First-principles data

orthorhombic PdGeAs2 (#33) by r2SCAN+rVV10 → mean atomic volume 19 A^3/atom
tetragonal perovskite SrZrO3 by r²SCAN → mean atomic volume 14 A^3/atom [expt.: SrZrO3 (Pnma): volume = 13.79 Å³/atom (diffraction)]